Simulation summary

- blue gold (In2Au), uniaxially strained by -0.75% along [111]: r2SCAN lattice parameter along the a axis 6.572 Å, mass density 9.982 g cm⁻³, ⟨d_NN⟩ 2.838 Å, shortest In–neighbor distance in the first coordination shell 2.838 Å, longest In–X distance (X = first-shell neighbor) 2.849 Å, mean transverse normal strain 0.300 %; vs experiment: unstrained In2Au (CaF2 type, Fm-3m): a = 6.51 Å; unstrained In2Au (Fm-3m): density 10.3 g/cm³
- orthorhombic CH3Cl [Cmc21, orthorhombic], pressure: 1.5 GPa: HSE06+D3 lattice parameter along the a axis 6.081 Å, b lattice parameter 4.854 Å, c lattice constant 7.274 Å, mass density 1.562 g cm⁻³, ⟨d_NN⟩ 1.222 Å, shortest C–neighbor distance in the first coordination shell 1.084 Å
- orthorhombic Cu2SrO3 [Pmmn, orthorhombic], under biaxial strain of -0.8% in the (010) plane: PBEsol lattice parameter along the a axis 3.891 Å, b lattice parameter 11.49 Å, c lattice constant 3.471 Å, mass density 5.621 g cm⁻³, ⟨d_NN⟩ 2.011 Å, shortest O–neighbor distance in the first coordination shell 1.891 Å
- hexagonal Mn6BGe2 [P-62m, hexagonal], uniaxially strained by +1.5% along [11-20]: r2SCAN lattice parameter along the a axis 6.492 Å, c lattice constant 3.154 Å, mass density 6.951 g cm⁻³, ⟨d_NN⟩ 2.386 Å, shortest B–neighbor distance in the first coordination shell 2.196 Å, longest B–X distance (X = first-shell neighbor) 2.197 Å
- rhombohedral BiFe2NaO6 [R3, rhombohedral], magnetic ordering: ferromagnetic: r2SCAN lattice parameter along the a axis 5.379 Å, c lattice constant 13.06 Å, mass density 6.696 g cm⁻³, ⟨d_NN⟩ 1.980 Å
- orthorhombic SnNi2Co2U [Imm2, orthorhombic], under biaxial strain of +3.6% in the (100) plane: PBEsol lattice parameter along the a axis 4.632 Å, b lattice parameter 5.128 Å, c lattice constant 7.146 Å, mass density 11.58 g cm⁻³, ⟨d_NN⟩ 2.513 Å, shortest Sn–neighbor distance in the first coordination shell 2.783 Å
- rhombohedral Hg2CdS2Se [R3m, rhombohedral], under biaxial strain of -0.75% in the (0001) plane: r2SCAN lattice parameter along the a axis 4.217 Å, c lattice constant 31.39 Å, mass density 6.767 g cm⁻³, ⟨d_NN⟩ 2.572 Å, shortest S–neighbor distance in the first coordination shell 2.547 Å, longest S–X distance (X = first-shell neighbor) 2.578 Å
- ZrSnSi2O8 [I-4], +3% biaxial strain in the (001) plane: r2SCAN lattice parameter along the a axis 4.846 Å, c lattice constant 10.33 Å, mass density 5.394 g cm⁻³, ⟨d_NN⟩ 1.757 Å, shortest Si–neighbor distance in the first coordination shell 1.668 Å, longest Si–X distance (X = first-shell neighbor) 1.673 Å
- C6Cl2N4S2 [P21/c]: HSE06+D3 lattice parameter along the a axis 4.043 Å, b lattice parameter 7.354 Å, c lattice constant 15.83 Å, mass density 1.922 g cm⁻³, ⟨d_NN⟩ 1.437 Å, β (conventional cell) 104.9 deg; vs experiment: a = 3.842, b = 7.434 Å (single crystal, 293 K, single-crystal X-ray diffraction, on the paper's own axes)
- tetragonal Pd9Fe7 [I4/mmm, tetragonal], under biaxial strain of -0.5% in the (110) plane: PBEsol (remark: not the ground state) lattice parameter along the a axis 7.729 Å, c lattice constant 7.154 Å, mass density 10.48 g cm⁻³, ⟨d_NN⟩ 2.589 Å, shortest Pd–neighbor distance in the first coordination shell 2.569 Å, longest Pd–X distance (X = first-shell neighbor) 2.783 Å
- C10H2Cl2O2S2 [P21/c]: r²SCAN+D3(BJ) lattice parameter along the a axis 3.781 Å, b lattice parameter 19.77 Å, c lattice constant 13.43 Å, mass density 1.917 g cm⁻³, ⟨d_NN⟩ 1.351 Å, β (conventional cell) 93.64 deg; vs experiment: a = 3.851, b = 19.822, c = 13.742 Å (single crystal, 100 K, single-crystal X-ray diffraction, on the paper's own axes)
- monoclinic NiTi4Hf2Sb [Pm, monoclinic]: r2SCAN lattice parameter along the a axis 5.187 Å, b lattice parameter 5.163 Å, c lattice constant 5.251 Å, mass density 8.607 g cm⁻³, ⟨d_NN⟩ 2.583 Å, β (conventional cell) 90.29 deg
- tetragonal Zn6AgHf [P4/mmm, tetragonal]: r2SCAN lattice parameter along the a axis 4.149 Å, c lattice constant 7.142 Å, mass density 9.166 g cm⁻³, ⟨d_NN⟩ 2.718 Å
- trigonal Ga2ZnS4 [P-3m1, trigonal], pressure: 4 GPa: HSE06+D3 lattice parameter along the a axis 3.630 Å, c lattice constant 23.08 Å, mass density 4.200 g cm⁻³, ⟨d_NN⟩ 2.259 Å, shortest Ga–neighbor distance in the first coordination shell 2.170 Å, longest Ga–X distance (X = first-shell neighbor) 2.578 Å; vs experiment: Ga2ZnS4 (phase not stated) at ambient pressure: density 3.8 g/cm³ (defect chalcopyrite structure uncertain)
- tetragonal Ni3La4O8 [I4/mmm, tetragonal], pressure: 6 GPa: r2SCAN lattice parameter along the a axis 3.894 Å, c lattice constant 25.81 Å, mass density 7.296 g cm⁻³, ⟨d_NN⟩ 2.122 Å, shortest Ni–neighbor distance in the first coordination shell 1.947 Å, longest Ni–X distance (X = first-shell neighbor) 1.948 Å; vs experiment: Ni3La4O8 (I4/mmm) at ambient pressure: a = 3.963, c = 26.037 Å (15 K, neutron powder diffraction)
- RuCo2NiAl2 [P3m1], at 5 GPa: r2SCAN lattice parameter along the a axis 4.029 Å, c lattice constant 4.938 Å, mass density 7.933 g cm⁻³, ⟨d_NN⟩ 2.432 Å, shortest Al–neighbor distance in the first coordination shell 2.453 Å, longest Al–X distance (X = first-shell neighbor) 2.820 Å
- GeBiSbTe4, 2D slab: r2SCAN lattice parameter along the a axis 4.309 Å, b lattice parameter 7.479 Å, ⟨d_NN⟩ 2.993 Å, separation of the outermost nuclei along the surface normal 10.95 Å
- trigonal GeSiC [P-3m1, trigonal]: r²SCAN+rVV10 lattice parameter along the a axis 3.046 Å, c lattice constant 11.03 Å, mass density 4.224 g cm⁻³, ⟨d_NN⟩ 1.913 Å
- tetragonal MgC2 [P42/mnm, tetragonal], under biaxial strain of -0.75% in the (110) plane: HSE06 lattice parameter along the a axis 3.915 Å, c lattice constant 4.905 Å, mass density 2.135 g cm⁻³, ⟨d_NN⟩ 1.544 Å, shortest C–neighbor distance in the first coordination shell 1.242 Å, longest C–X distance (X = first-shell neighbor) 1.244 Å; vs experiment: unstrained MgC2 (P42/mnm): a = 3.934, c = 5.021 Å (powder, diffraction); unstrained MgC2 (tetragonal, P42/mnm): density 2.07 g/cm³
- tetragonal ordered Ba0.25Sr0.75ZrO3 [P-42m, tetragonal], under biaxial strain of +1% in the (001) plane: r2SCAN lattice parameter along the a axis 5.877 Å, c lattice constant 8.342 Å, mass density 5.515 g cm⁻³, ⟨d_NN⟩ 2.214 Å, shortest Zr–neighbor distance in the first coordination shell 2.070 Å, longest Zr–X distance (X = first-shell neighbor) 2.117 Å
- tetragonal GeBi2S4 [I-4m2, tetragonal]: r2SCAN lattice parameter along the a axis 5.591 Å, c lattice constant 11.02 Å, mass density 5.964 g cm⁻³, ⟨d_NN⟩ 2.749 Å
- BiSb3S3 [R-3m]: r²SCAN+D3(BJ) lattice parameter along the a axis 4.062 Å, c lattice constant 79.25 Å, mass density 5.898 g cm⁻³, ⟨d_NN⟩ 2.779 Å, shortest S–neighbor distance in the first coordination shell 2.709 Å, longest S–X distance (X = first-shell neighbor) 2.989 Å
- KCd2F5 [Immm]: r2SCAN lattice parameter along the a axis 3.486 Å, b lattice parameter 5.692 Å, c lattice constant 11.85 Å, mass density 5.070 g cm⁻³, ⟨d_NN⟩ 2.324 Å
- AgC5N6H3 [P21/c], +2.4% uniaxial strain along [001]: r2SCAN (remark: doubtful: two programs disagree under PBEsol) lattice parameter along the a axis 3.537 Å; vs experiment: AgC5N6H3 (P21/c): a = 3.546, b = 12.373, c = 14.679 Å (single crystal, single-crystal X-ray diffraction, on the paper's own axes)
- thortveitite-type Sc2Ge2O7 [C2/m]: HSE06 lattice parameter along the a axis 6.558 Å, b lattice parameter 8.730 Å, c lattice constant 4.922 Å, mass density 4.195 g cm⁻³, ⟨d_NN⟩ 1.802 Å, β (conventional cell) 102.7 deg
- tetragonal Al2Cu4Y [I4/mmm, tetragonal], under biaxial strain of -2.4% in the (001) plane: r2SCAN lattice parameter along the a axis 6.201 Å, c lattice constant 5.164 Å, mass density 6.640 g cm⁻³, ⟨d_NN⟩ 2.478 Å, shortest Cu–neighbor distance in the first coordination shell 2.368 Å, longest Cu–X distance (X = first-shell neighbor) 3.077 Å
- monoclinic SnTiCa2PN3 [Pm, monoclinic], under biaxial strain of +2.4% in the (001) plane: HSE06 lattice parameter along the a axis 6.309 Å, b lattice parameter 3.368 Å, c lattice constant 6.150 Å, mass density 4.263 g cm⁻³, ⟨d_NN⟩ 2.156 Å, shortest Ca–neighbor distance in the first coordination shell 2.396 Å
- monoclinic Co3PdSiGe3 [Cm, monoclinic], under biaxial strain of -2.4% in the (100) plane: r2SCAN lattice parameter along the a axis 11.94 Å, b lattice parameter 3.504 Å, c lattice constant 5.301 Å, mass density 8.323 g cm⁻³, ⟨d_NN⟩ 2.304 Å, shortest Co–neighbor distance in the first coordination shell 2.207 Å
- monoclinic Ni3Pt4W2 [C2/m, monoclinic]: r2SCAN lattice parameter along the a axis 8.612 Å, b lattice parameter 3.785 Å, c lattice constant 7.993 Å, mass density 17.84 g cm⁻³, ⟨d_NN⟩ 2.597 Å, β (conventional cell) 108.9 deg
- cubic NbCs2I6 [Fm-3m, cubic]: r2SCAN lattice parameter along the a axis 11.65 Å, mass density 4.701 g cm⁻³, ⟨d_NN⟩ 3.101 Å, shortest Cs–neighbor distance in the first coordination shell 4.122 Å, longest Cs–X distance (X = first-shell neighbor) 4.122 Å
- orthorhombic InZnPO [Pmc21, orthorhombic], uniaxially strained by -0.75% along [100]: r2SCAN lattice parameter along the a axis 3.857 Å, b lattice parameter 6.226 Å, c lattice constant 5.908 Å, mass density 5.318 g cm⁻³, ⟨d_NN⟩ 2.155 Å, shortest P–neighbor distance in the first coordination shell 2.293 Å
- InAlSb2 [R3m], -1% biaxial strain in the (0001) plane: r2SCAN lattice parameter along the a axis 4.456 Å, c lattice constant 22.19 Å, mass density 5.030 g cm⁻³, ⟨d_NN⟩ 2.706 Å, shortest Al–neighbor distance in the first coordination shell 2.668 Å, longest Al–X distance (X = first-shell neighbor) 2.707 Å